Computed values

Task: estimate the r2SCAN result for Zr<sub>3</sub>NiGe<sub>3</sub> in C2/m.
Answer: compression modulus 145 GPa

Q: What does r2SCAN give for ScMg<sub>5</sub>Ag<sub>6</sub> in Immm?
A: The compression modulus is 72 GPa.

Task: estimate the r2SCAN+rVV10 result for MgHgCd<sub>2</sub>S<sub>4</sub> in I-42m.
Answer: compression modulus 62 GPa

Task: estimate the r2SCAN result for Hf<sub>4</sub>Co<sub>7</sub>Si<sub>6</sub> in Im-3m.
Answer: compression modulus 200 GPa

Q: What does r2SCAN+rVV10 give for LaY<sub>2</sub>Bi<sub>3</sub> in P-3m1?
A: The compression modulus is 58 GPa.

Task: estimate the r2SCAN result for B20 MnSi in P2<sub>1</sub>3.
Answer: compression modulus 189 GPa
In experiments on MnSi (P213), the bulk modulus is 164 GPa.

Task: estimate the r2SCAN+U result for LiMnTiF<sub>6</sub> in P321.
Answer: compression modulus 82 GPa

Q: What does r2SCAN give for Ba<sub>2</sub>Mg<sub>12</sub>Si<sub>7</sub> in P-6?
A: The compression modulus is 54 GPa.